Simulation summary

crystal; symmetry; system; expt.; method; result
YScN₂; P4/mmm; -; -; PBEsol; "G_Hill 141.2 GPa; E_VRH 338.1 GPa; stiffness matrix element C11 372.5 GPa; stiffness matrix element C12 93.74 GPa; stiffness matrix element C13 90.93 GPa; stiffness matrix element C33 380.7 GPa"
tetragonal Bi₂Pd; -; -; -; optB88-vdW; "near-Fermi-level density of states (DOS, window half-width ≈ 0.2 eV) 0.456 states/eV per atom; average band velocity magnitude at EF 8.244 10⁵ m/s; G_Hill 12.90 GPa; E_VRH 35.66 GPa; stiffness matrix element C11 80.82 GPa; stiffness matrix element C12 49.06 GPa"
TaZn₂; Fd3̄m; in the unit cell of MgZn₂; -; PET-MAD-S 1.6 (machine-learned potential); minimum optical phonon frequency ω_min at the Γ point (imaginary modes negative) 88.04 cm^-1
Ru₃IrO₈; C2/m; biaxially strained by +1.5% in the (001) plane, cell otherwise fixed; -; PBEsol; "near-Fermi-level density of states (DOS, window half-width ≈ 0.4 eV) 0.567 states/eV per atom; strain energy 8.973 meV atom⁻¹; mean in-plane stress (negative in compression) 9.527 GPa"
Mg2CdGe3O6; Cm; -; -; r2SCAN; average electron effective mass 0.52 m₀
Zr3N4; Fd-3m; -; Zr3N4 (I-43d): volume = 10.94 Å³/atom (diffraction); TPSS; volume per atom 13.7 Å^3/atom
WNbCN; Pmm2; -; -; PBEsol; formation energy per atom -0.71 eV/atom
Pb₂CGe; R3m; -; -; PET-MAD-S 1.6 (machine-learned potential); stiffness matrix element C44 22.93 GPa
TiMoSi₄; F222; +2% [100] uniaxial strain; -; PBE; near-Fermi-level density of states (DOS, window half-width ≈ 0.2 eV) 0.388 states/eV per atom
CsInCl₄; P4₂/nmc; -; -; PBEsol; calculated electronic band gap 3.77 eV
Cd₄SSeTe₂; P3m1; +1.5% (0001) biaxial strain; -; Stillinger-Weber (force field); volume per atom 30.5 Å^3/atom
alpha-GaPO₄; P3₁21; biaxially strained by +2% in the (0001) plane, cell otherwise fixed; unstrained GaPO4 (P3121): band gap = 7.1 eV; PBE; calculated electronic band gap 4.29 eV